DFT results

Task: estimate the ωB97X result for Na2CuAg3Cl6 [C2] (-2.4% biaxial strain in the (100) plane).
Answer: calculated smallest direct gap 7.447 eV

Q: What does r²SCAN+D3(BJ) give for NaLi2AcP2 [P-3m1] ((0001) in-plane biaxial strain of -4.5%)?
A: The calculated smallest direct gap is 1.293 eV.

Task: estimate the GGA-PBEsol result for Pb4CdTe5 [I4/m] (remark: doubtful: the gap is so narrow that the bands may be crossed or inverted).
Answer: calculated smallest direct gap 1.020 eV

Q: What does HSE give for Li6AgAuO2 [P-6m2]?
A: The calculated smallest direct gap is 1.140 eV.

Q: What does WC give for Na3TeF [Pm-3m]?
A: The calculated smallest direct gap is 2.505 eV.

Q: What does RS-DDH give for Li5HF4 [R-3m] (under biaxial strain of +3% in the (0001) plane, other dimensions fixed)?
A: The calculated smallest direct gap is 9.160 eV.

Q: What does PBEsol+D3 give for InAl2P3 [Imm2] ((001) in-plane biaxial strain of -1.2%)?
A: The calculated smallest direct gap is 1.519 eV.

Task: estimate the evGW0@r²SCAN result for Y2Ga2AlN5 [R-3m].
Answer: calculated smallest direct gap 2.330 eV

Task: estimate the HISS result for chalcopyrite cadmium silicon arsenide ((100) in-plane biaxial strain of +2%).
Answer: calculated smallest direct gap 1.828 eV, energy relative to the unstrained cell 6.425 meV/atom and mean in-plane stress, positive in tension 2.139 GPa
As measured, unstrained CdSiAs2 (I-42d) has a band gap of 1.6 eV.

Q: What does B1WC give for Ga2S2Te [Cc] ([100] axis strained uniaxially by -3%)?
A: The calculated smallest direct gap is 2.642 eV.

Q: What does HSE give for chalcopyrite silver aluminium telluride?
A: The calculated smallest direct gap is 2.053 eV.
As measured, AgAlTe2 (I-42d) has a band gap of 2.3 eV.

Q: What does HSE give for NaRhTe2 [R3m]?
A: The calculated smallest direct gap is 1.190 eV.